First-principles data

GFN1-xTB (tight binding) gives CuPt-ordered Ga₂PAs (space group R3m) (+1.5% (0001) biaxial strain) (remark: without LO-TO splitting) a highest Γ-point phonon frequency of 301 1/cm.
SevenNet-l3i5 (machine-learned potential) predicts that B2 RhY (space group Pm3̄m) (pressurized to 4 GPa) (remark: without LO-TO splitting) has a highest Γ-point phonon frequency of 137 1/cm.
PET-MAD-S 1.6 (machine-learned potential) predicts that BiNaK₂F₆ (space group P4/mmm) (remark: without LO-TO splitting) has a highest Γ-point phonon frequency of 448 1/cm.
GFN1-xTB (tight binding) gives indium mononitride (InN) (+1.2% (0001) biaxial strain) (remark: without LO-TO splitting) a highest Γ-point phonon frequency of 424 1/cm. Experiment gives InN (F-43m) a highest zone-centre phonon of 457 cm⁻¹ (film, Raman scattering).
PET-MAD-S 1.6 (machine-learned potential) gives tetragonal tungstic oxide (space group P4/nmm) (remark: without LO-TO splitting) a highest Γ-point phonon frequency of 1023 1/cm.
PET-MAD-S 1.6 (machine-learned potential) predicts that GeSi₃ (space group P3m1) (remark: without LO-TO splitting) has a highest Γ-point phonon frequency of 491 1/cm. In experiments on Si0.75Ge0.25 (diamond-type random alloy, Fd-3m), the highest zone-centre phonon is 502 cm⁻¹ (film, 300 K, Raman scattering).
DFT-LDA gives a nanosheet of ReMoS₄ (in-plane strain: +2%, biaxial) (remark: without LO-TO splitting) a highest Γ-point phonon frequency of 423 1/cm.
RPBE gives gallium(III) antimonide (GaSb) (space group I4̄m2) (uniaxial strain ∥ [110]: -0.75%) (remark: without LO-TO splitting) a highest Γ-point phonon frequency of 128 1/cm. Experimentally, unstrained GaSb (zinc blende, F-43m) has a highest zone-centre phonon of 225.6 cm⁻¹ (Raman scattering).
MACE-MPA-0 (machine-learned potential) gives Hf₂PbBaO₆ (space group Pmm2) (remark: without LO-TO splitting) a highest Γ-point phonon frequency of 710 1/cm.
PET-OMat-S (machine-learned potential) predicts that Zn₄Pb₇BaS₁₂ (space group Pm) (remark: without LO-TO splitting) has a highest Γ-point phonon frequency of 302 1/cm.
DFT (r2SCAN) gives Cd₃SSeTe (space group P3m1) (-1.5% (0001) biaxial strain) (remark: without LO-TO splitting) a highest Γ-point phonon frequency of 272 1/cm.
DFT (PBE) predicts that Sn₂KRbO₃ (space group R3̄m) (+0.5% (0001) biaxial strain) (remark: without LO-TO splitting) has a highest Γ-point phonon frequency of 607 1/cm.